Calculated properties

crystal, symmetry, case, functional, remark, result, experiment
scheelite SrWO4, -, "neutral vacancy on the W sublattice, cell size N_atoms = 24", GGA-PBEsol, doubtful, max. atomic spin moment m_s 0.912 Bohr magnetons, -
CrTaO4, Pmn21, "(100) surface, 7.6 Å film", WC, -, max. atomic spin moment m_s 2.881 Bohr magnetons, -
monoclinic H4MnO2BrCl, Cm, -, TPSS, -, max. atomic spin moment m_s 4.475 Bohr magnetons, -
monoclinic Sn4Ge3Si5, Cm, "neutral vacancy on the Ge sublattice (next to 3 Si and 1 Sn), cell size N_atoms = 36", LDA, -, max. atomic spin moment m_s 0.000 Bohr magnetons, -
monoclinic NiPS3, C2/m, -, LDA, -, max. atomic spin moment m_s 1.030 Bohr magnetons, "ordered moment = 1.05 μB (monoclinic layered honeycomb, for Ni, quoted from earlier experiment)"
hexagonal Al2SeS, P-6m2, "neutral Al-on-Se antisite defect, cell size N_atoms = 32", r²SCAN+D3(BJ), -, max. atomic spin moment m_s 0.066 Bohr magnetons, -
orthorhombic CuAgCr2Ti2S8, Imm2, -, r²SCAN, -, max. atomic spin moment m_s 2.999 Bohr magnetons; mixing energy relative to CuCrTiS4 and AgCrTiS4 in the Imma structure 7.617 meV atom⁻¹, -
Na2CrO4, Cmcm, "neutral Na vacancy (4-fold site), 28-atom cell", r²SCAN, -, max. atomic spin moment m_s 0.087 Bohr magnetons, -
tetragonal NbVO4 (niobium vanadium oxide), I4_1md, "(110) surface plane, 4.7 Å thick film", r²SCAN, -, max. atomic spin moment m_s 1.379 Bohr magnetons, -
orthorhombic YAl7N8 (yttrium aluminum nitride), Cmmm, "C at the N position (site 2 of 3), 6.25% C-doped", SCAN, -, max. atomic spin moment m_s 0.288 Bohr magnetons, -
cubic EuPb3Te4 (europium lead telluride), Pm-3m, -, r²SCAN, -, max. atomic spin moment m_s 6.544 Bohr magnetons, -
ZrVS4, -, sheet, HSEsol, -, max. atomic spin moment m_s 1.130 Bohr magnetons, -
GaAlTe2 (gallium aluminum telluride), -, "neutral Ga-on-Te antisite defect (next to 3 Ga) in a sheet, supercell of 36 atoms at an in-plane biaxial strain of -0.8%", GGA-PBEsol, -, max. atomic spin moment m_s 0.105 Bohr magnetons, -
GdInN2, R-3m, "(11-20) surface, 3.5 Å film", GGA-PBE, -, max. atomic spin moment m_s 6.759 Bohr magnetons, -
trigonal Ti2VFe3 intermetallic, P-3m1, -, GGA-PBEsol, -, "max. atomic spin moment m_s 0.340 Bohr magnetons; intraband plasma frequency ω_p (isotropic average) 3.975 eV; ħω_p,ab 3.898 eV; ħω_p,c 4.125 eV; direction-averaged ρλ 9.743 10⁻¹⁶ Ω m²; (ρλ)_ab 10.10 10⁻¹⁶ Ω m²", -
ZnN4H8Br2, C2/m, "Si substituting for N, 1 in 8", LDA, "doubtful: differences from other cells or methods may come from unequal k-meshes, smearings or other settings", max. atomic spin moment m_s 0.552 Bohr magnetons, -